1. Zn2Hf4N3 (space group P-3m1): r²SCAN theoretical density 11.87 g cm⁻³, formation energy ΔE_cp relative to the most competing phases 106 meV/atom, cohesive energy (E_coh) 6.02 eV/atom, DOS at E_F 0.33 per eV per atom
2. V48Ga15BC16 (space group Pmm2), compare: mixture: LDA against the same mixture relaxed again LDA energy relative to the mixture of competing phases -2 meV/atom
3. LiAl2O2N (space group Pnnm): r2SCAN+rVV10 self-trapped hole (STH) binding energy 0.25 eV, STH level depth 1.12 eV
4. SnAs (space group C2/m): r2SCAN+rVV10 bulk modulus B 34 GPa
5. GaCl3 (space group Cmce): HSE06 calculated band-gap energy 5.35 eV
6. Li2Zn11Ni9Al2O24 (space group P-3m1): r2SCAN+U average volume per atom 9.3 Å³ per atom
7. AgCu6O8 (space group Pmn21): r²SCAN formation enthalpy -0.60 eV/atom
8. AgNbO3 (space group C2/m): r²SCAN average volume per atom 14.2 Å³ per atom [experiment: AgNbO3 (Pbcm): volume 12.15 Å³/atom (292 K, diffraction)]
9. LaLuTiO5 (space group P21/c): HSE06 average volume per atom 14.2 Å³ per atom
10. Mg6IrV11O36 (space group Cm): r²SCAN formation enthalpy -2.53 eV/atom
11. TlIn5GaO9F3 (space group P1), vacancy on the fluorine sublattice: a hydrogen-like model (on r2SCAN+rVV10's band mass) (remark: a hydrogen-like estimate) DD-RSH-CAM energy separation between the deepest fluorine vacancy level and the closer band edge 0.01 eV, depth of the defect donor level below the conduction band edge (DD-RSH-CAM functional) 0.01 eV
12. ScHf5N5 (space group C2/m): r²SCAN bulk modulus B 240 GPa